| compound | symmetry | case | method | remark | result | observed |
|---|---|---|---|---|---|---|
| AuLi$_{2}$Ge | #216 | - | DFT (r2SCAN) | - | lattice constant a 6.176 Å | a = 6.17 Å (diffraction) |
| 8-formula-unit perovskite SrTiO$_{3}$ cell containing 2 Sc in place of Ti and 1 vacant O site | - | cell relaxed to zero stress, most favorable configuration found, in space group Pm, pseudocubic coordinate system with a ≤ b ≤ c | DFT (LDA) | not checked against measurements; its symmetry isn't settled | lattice constant a 3.878 Å; lattice constant b 3.898 Å; lattice constant c 3.914 Å; volume per formula unit 59.17 Å³; mean bond angle at the anions that join octahedra 166.8 degrees; largest deviation of a cell angle from 90° 0.1 degrees | - |
| L12 Ga$_{3}$Lu | - | - | DFT (r2SCAN) | - | lattice constant a 4.1624 Å | a = 4.169 Å (diffraction) |
| wurtzite-type GaN with magnesium substituted on 8.33% and niobium on 4.17% of the cation sites | - | 0 GPa, Ga$_{42}$Mg$_{4}$Nb$_{2}$N$_{48}$ quasirandom supercell, single configuration | DFT-PBEsol | not checked against measurements | lattice constant a 3.209 Å; lattice constant c 5.202 Å | - |
| NiMo$_{3}$B$_{3}$ | #63 | a is the shortest and c the longest lattice vector | DFT (r2SCAN) | - | lattice constant a 3.176 Å; lattice constant b 8.412 Å; lattice constant c 10.729 Å | - |
| h-BN-like GaN with 16.7% In substitution on the cation sublattice, layers constrained to be planar | - | 0 GPa, Ga$_{40}$In$_{8}$N$_{48}$ quasirandom supercell, single configuration | r2SCAN+rVV10 | not checked against measurements | lattice constant a 3.368 Å; lattice constant c 4.777 Å | - |
| rock salt AlN with Dy on 4.17% of the cation sites | - | stress-free, one quasi-random Al46Dy2N48 cell | r2SCAN+rVV10 | not checked against measurements | lattice constant a 4.087 Å | - |
| h-BN-like AlN with 66.7% Ga substitution on the cation sublattice, layers constrained to be planar | - | 0 GPa, Ga$_{32}$Al$_{16}$N$_{48}$ quasirandom supercell, single configuration | DFT-PBEsol | - | lattice constant a 3.304 Å; lattice constant c 4.532 Å | - |